Benchmark for TlNdAg2S3 (Pnma)

Volume
- calculated, r2SCAN: 23.83 Å³/atom
- expt.: 23.43 Å³/atom (296 K, diffraction)